Calculated properties

- orthorhombic CLaNRu (Pmmm, orthorhombic): r2SCAN+rVV10 cell volume per atom 14.4 Å³ per atom
- chalcopyrite copper gallium diselenide, temperature: 300: Boltzmann equation in r2SCAN average lattice thermal conductivity at room temperature (r2SCAN) 8.3 W/m-K, minimum over directions of the lattice thermal conductivity κl at room temperature from r2SCAN Boltzmann transport 8.13 W/m-K, highest-to-lowest directional ratio of lattice thermal conductivity κl at room temperature obtained by solving the BTE with r2SCAN force constants 1.07, average phonon broadening relative to mode frequency at room temperature from the BTE with the r2SCAN functional 1.7 %, fractional contribution of intermode tunnelling to κph at room temperature from the phonon Boltzmann equation in r2SCAN 2 %
- monoclinic Ba₃GeO₉Ti₂ (Cm, monoclinic): r2SCAN high-frequency dielectric constant ε∞ 5.32, lowest optical phonon frequency ω_opt(Γ) 77 cm-1, highest phonon frequency at Γ with the non-analytical term correction 737 cm-1, mean polar phonon frequency 89 cm-1
- orthorhombic NiSi₃Y (Cmmm, orthorhombic), wavelength: 200, thickness: 10: r2SCAN, for the best-conducting or the mean polarisation (remark: above a zero of ε1 at 1.17 eV that is too damped to count) lowest plasmon resonance energy (max-conductivity or avg. polarization) 17.36 eV
- Ba2BiScO6 (Fm-3m): HSE06 net magnetization 0.00 Bohr magnetons per atom
- monoclinic I₂Lu₂OS (P2₁/m, monoclinic): r2SCAN+D4 cell volume per atom 28.9 Å³ per atom
- trigonal As₂Ca₄Ga₂S₃ (P3̄m1, trigonal): r2SCAN crystal density 3.55 g/cm^3, energy above the lowest-energy combination of other phases 15 meV/atom, E_coh per atom 4.28 eV per atom
- hexagonal KBiS₂ (potassium bismuth sulfide) (P6₃/mmc, hexagonal): r2SCAN+rVV10 net magnetization 0.00 Bohr magnetons per atom
- rhombohedral Cl₂HRb₄ (R3̄m, rhombohedral): r2SCAN width of the transparency window above the lowest plasmon 3.20 eV, width of the photon-energy range with indefinite permittivity 1.03 eV, C* value in CIELAB colour space 55, lightness index L* 47, a* (+ red, − green) 1, b* 55
- Au2HfIn (Fm-3m): phonons alone in r2SCAN, at 300 K electron mean free path λ at room temperature (r2SCAN) 7.5 nm
- trigonal STe (P3₂21, trigonal): HSE06 theoretical direct band gap 1.54 eV
- monoclinic Cl₄LiNaZn (Pc, monoclinic): r2SCAN theoretical E_gap 5.42 eV
- YbSc3 (Pm-3m): r2SCAN formation energy per atom 0.12 eV per atom
- cubic CuMnPd₂ (Fm3̄m, cubic): r2SCAN root-mean-square band velocity at EF 9.04 10⁵ m/s, squared plasma energy (ħω_p)² of the majority spin channel less that of the minority channel 9.8 eV²
- In3PO4 (P1): r2SCAN with independent particles and G0W0's gap, at long wavelengths independent-particle birefringence Δn in the long-wavelength limit 1.533, long-wavelength refractive index (IPA) 2.94
- orthorhombic Ni₃P₁₀Si₇ (Pmm2, orthorhombic): r2SCAN crystal density 3.28 g/cm^3, energy above the lowest-energy combination of other phases 33 meV/atom, E_coh per atom 4.30 eV per atom, DOS at EF 0.16 per eV per atom
- orthorhombic BaBi₂Pd (Cmcm, orthorhombic): r2SCAN crystal density 8.82 g/cm^3, energy above the lowest-energy combination of other phases -17 meV/atom, E_coh per atom 3.43 eV per atom, DOS at EF 0.32 per eV per atom
- hexagonal K₅P₃Sr₂ (P6₃mc, hexagonal): a learned potential, at 300 K with vibrations, on a structure that the potential relaxed and DFT didn't finite-temperature volume V at room temperature (MLIP, vibrations included) 31.30 Å³ per atom
- tetragonal Cd₄CsSb₂Sn (P4/mmm, tetragonal): PBEsol net magnetization 0.00 Bohr magnetons per atom
- Sr2(O2)F2 (C2/m): r2SCAN cell volume per atom 15.0 Å³ per atom
- orthorhombic ClCs₂NO₂ (Amm2, orthorhombic): the Bethe-Salpeter equation (on r2SCAN's bands) Bethe-Salpeter binding energy Eb of the first singlet exciton 4.040 eV, splitting between the lowest singlet and the lowest bright exciton 2612 meV, total oscillator strength f_tot of the first bright exciton 0.20 per nm³, oscillator strength of the first bright exciton along its strongest polarization direction 0.6 per nm³, ΔEST 1105.6 meV
- hexagonal CaN₂Ta (P6₃/mmc, hexagonal): r2SCAN+rVV10 minimum plasma energy over polarizations 2.71 eV, flat-surface solar absorptance 71 %, plasmonic quality factor −ε1/ε2 at 1550 nm 2.36, R(1550 nm) 74 %, visible light transmission (VLT) at 10 nm film thickness 68 %, reflectance difference between polarizations at 1550 nm 17 points
- Na2Be2AsP (Pmma): r2SCAN formation energy per atom -0.56 eV per atom
- orthorhombic BaZnOS (barium zinc oxysulfide) (Cmcm, orthorhombic): r2SCAN frequency of the highest optical mode at q = 0 neglecting LO–TO splitting 608 cm-1, frequency of the most intense Raman mode in the 120–400 cm⁻¹ range 190 cm-1, scattering efficiency S of the strongest band at Raman shifts from 120 to 400 cm⁻¹ 97.4 10⁻⁹ per cm and steradian, Raman efficiency summed over all non-longitudinal modes between 120 and 400 cm⁻¹ 226.7 10⁻⁹ per cm and steradian, peak area of the strongest Raman mode in the 120–400 cm⁻¹ region normalized to the area of the entire spectrum 42 %
- perovskite lanthanum tantalum oxynitride (Imma, orthorhombic): HSE06 theoretical direct band gap 1.48 eV [observed: LaTaON2 (alloy, Imma): band gap = 2.0 eV (optical measurement)]
- monoclinic AsCl₂Si (C2/m, monoclinic): r2SCAN+D4 net magnetization 0.00 Bohr magnetons per atom
- orthorhombic CeIrSi₂ (Cmcm, orthorhombic): r2SCAN net magnetization 0.00 Bohr magnetons per atom
- Ti2O3(CNO)2 (P-1): rev-vdW-DF2 net magnetization 0.00 Bohr magnetons per atom
- cubic CsH (cesium hydride) (Pm3̄m, cubic), carriers: holes: PBEsol, with the gap widened to HSE06's ion-clamped dielectric constant (Eg increased to the HSE06 value) 3.4, ε_static (Eg widened to the HSE06 value) 14.2
- hexagonal B₆Re (P6̄m2, hexagonal): PBEsol, Reuss's bound at 300 K bulk modulus in the Reuss approximation at room temperature calculated with the PBEsol functional 265 GPa
- tetragonal BaCd₂Pd₂ (P4/nmm, tetragonal): r2SCAN formation energy per atom -0.50 eV per atom
- rhombohedral O₁₂SnSr₄W₂ (R3̄, rhombohedral): r2SCAN formation energy per atom -2.80 eV per atom